DFT results

| Compound | Space group | Case | Functional | Remark | Workfunction [eV] | observed |
|---|---|---|---|---|---|---|
| bcc Fe | #229 | (001)-oriented surface, 11.3 Å film | DFT-r2SCAN | - | 3.8 | work function = 4.67 eV ((001) face) |
| rhombohedral CoZnTe2 | #160 | (11-20)-oriented surface, 6.2 Å film | DFT-PBEsol | - | 4.9 | - |
| SbAsP2 | P1 | sheet, 3 layers | DFT (LDA) | doubtful | 4.0 | - |
| tetragonal ordered W0.25Mo0.75 | #123 | (110)-oriented surface, 9.0 Å film | revPBE | - | 4.5 | - |